crystal & space group & theory & result & expt. \\
\hline
Na2Al2SiS6 & Cc, no. 9 & DFT-r2SCAN & electron m* at 9° relative to the a–b plane normal 0.50 m₀; electron effective mass along [010] 0.62 m₀; electron m* at 9° relative to the a axis 0.70 m₀ & - \\
Sc6TcTl2 & P-62m, no. 189 & DFT-r2SCAN & imaginary part of the interband dielectric function at 3 eV 13; imaginary part of the interband dielectric function at 5 eV 8.2 & - \\
NH4MnAs3S6 & R3, no. 146 & DFT-r2SCAN & electric field gradient Vzz at N 0.063 ×10²¹ V/m²; nitrogen electric field gradient (EFG) asymmetry parameter 0.01; modulus of the nitrogen nuclear quadrupole coupling e²Qq/h 0.031 MHz; position of the highest-frequency peak in the nitrogen NQR spectrum 0.024 MHz; electric field gradient Vzz at Mn 0.93 ×10²¹ V/m²; manganese electric field gradient (EFG) asymmetry parameter 0.01 & - \\
CsK2NpO4 & C2/m, no. 12 & r²SCAN+U & E_form -2.4 eV atom⁻¹ & - \\
Nb4Rh & Fmmm, no. 69 & DFT-r2SCAN & distance between the nearest niobium and rhodium atoms 2.67 Å; first-neighbor distance r(Nb–Nb) 2.82 Å & - \\
HgTaS2 & R-3m & r²SCAN+rVV10 & electric field gradient Vzz at Ta -15.6 ×10²¹ V/m²; tantalum electric field gradient (EFG) asymmetry parameter 0.00; modulus of the tantalum nuclear quadrupole coupling e²Qq/h 1193 MHz; position of the highest-frequency peak in the tantalum NQR spectrum 256 MHz; electric field gradient Vzz at S -0.13 ×10²¹ V/m²; sulfur electric field gradient (EFG) asymmetry parameter 0.00 & - \\
SrPd2GaGe & P4/nmm, no. 129 & DFT-r2SCAN & Pd 4d orbital occupancy per atom 9.3; occupied Pd 4d band center relative to the Fermi level -3.48 eV; Ga 4s orbital occupancy per atom 1.3; occupied Ga 4s band center relative to the Fermi level -6.31 eV; Ga 4p orbital occupancy per atom 2.2; occupied Ga 4p band center relative to the Fermi level -2.83 eV & - \\
CdGeTeO6 & P-31c & DFT-HSE06 & calculated band gap 3.8 eV & - \\
SrPd3Zn9 & C2/m, no. 12 & DFT-r2SCAN & Pd 4d orbital occupancy per atom 9.6; occupied Pd 4d band center relative to the Fermi level -3.45 eV; Zn 3d orbital occupancy per atom 10; occupied Zn 3d band center relative to the Fermi level -7.55 eV & - \\
CaZr2Zn6 & P6/mmm, no. 191 & DFT-r2SCAN & incompressibility 89 GPa & - \\
FeNi3Al & C2/m, no. 12 & DFT-r2SCAN & Drude plasma frequency 4.48 eV; √⟨v_F²⟩ 3.29 ×10⁵ m/s; ρλ 11.2 ×10⁻¹⁶ Ω m²; minimum unscreened plasma frequency 3.96 eV; highest plasma frequency ωp in any direction 4.80 eV; ρλ product along the best axis 8.95 ×10⁻¹⁶ Ω m² & - \\
Ni8P2S & C2/m, no. 12 & DFT-r2SCAN & Drude plasma frequency 3.52 eV; √⟨v_F²⟩ 3.02 ×10⁵ m/s; ρλ 13.3 ×10⁻¹⁶ Ω m²; minimum unscreened plasma frequency 2.95 eV; highest plasma frequency ωp in any direction 4.11 eV; ρλ product along the best axis 10.3 ×10⁻¹⁶ Ω m² & - \\
Sr2NiCu & R3m & r²SCAN+rVV10 & 11 component of the elastic stiffness tensor in Voigt notation 65.2 GPa; 12 component of the elastic stiffness tensor in Voigt notation 25.5 GPa; 13 component of the elastic stiffness tensor in Voigt notation 10.9 GPa; 33 component of the elastic stiffness tensor in Voigt notation 38.6 GPa; 44 component of the elastic stiffness tensor in Voigt notation 5.5 GPa; 14 component of the elastic stiffness tensor in Voigt notation 2.2 GPa & - \\
Ba3Sb4 & Fdd2, no. 43 & r²SCAN+rVV10 & energy offset between the first and second valence bands 0.00 eV & - \\
C3H10Cl2N2Pd & Pbcm, no. 57 & r²SCAN+rVV10 & volume per atom 10 Å³ per atom & volume = 10.75 Å³/atom (296 K, diffraction) \\
K2IrOs3O12 & C2, no. 5 & DFT-r2SCAN & Ir 5d projected DOS at the Fermi level (states/eV per Ir atom) 0.92; Os 5d projected DOS at the Fermi level (states/eV per Os atom) 0.69; O 2p projected DOS at the Fermi level (states/eV per O atom) 0.23 & - \\
Hf3RhCu2 & Cmmm & DFT-r2SCAN & average Bader volume per Hf atom 14.6 Å^3; average Bader volume per Rh atom 22.3 Å^3; average Bader volume per Cu atom 17.6 Å^3 & - \\
potassium chromium(III) sulfate (KCr(SO4)2) & P-3, no. 147 & r²SCAN+U & linear pressure coefficient of Eg 30.1 meV/GPa; calculated band gap volume deformation potential -0.81 eV; calculated derivative of the smallest direct gap with respect to ln V -0.86 eV; logarithmic volume derivative of the magnetic moment 0.01; bulk modulus 26.8 GPa & - \\
Li2CuPtO4 & P2/m, no. 10 & DFT-r2SCAN & cohesive energy with SOC 4.23 eV atom⁻¹ & - \\
Rb4TlNp3Se8 & R-3m & r²SCAN+rVV10 & magnitude of ms(Np) with SOC 3.20 Bohr magnetons & - \\
Sc12Mg3Hf & P4/mmm, no. 123 & DFT-r2SCAN & average Bader volume per Sc atom 22.0 Å^3; average Bader volume per Mg atom 26.1 Å^3; average Bader volume per Hf atom 47.6 Å^3 & - \\
Sc3NiRu2 & Cmmm, no. 65 & DFT-r2SCAN & Sc 3d orbital occupancy per atom 1.8; occupied Sc 3d band center relative to the Fermi level -1.92 eV; Ni 3d orbital occupancy per atom 8.9; occupied Ni 3d band center relative to the Fermi level -1.82 eV; Ru 4d orbital occupancy per atom 7.6; occupied Ru 4d band center relative to the Fermi level -1.83 eV & - \\
TiTaVO6 & P42nm & r²SCAN+U & ratio of bulk to shear moduli (K/G) 2.49; longitudinal wave velocity 7.49 km/s; S-wave velocity VS 3.83 km/s; Debye-averaged speed of sound 4.29 km/s; θD 576 K; minimum lattice thermal conductivity κ_min 1.7 W/m-K & - \\
Na6CoBr6Cl2 & R-3m & r²SCAN+U+rVV10 & mh (∥ ab) 2.6 m₀; hole effective mass along the c axis 2.5 m₀ & - \\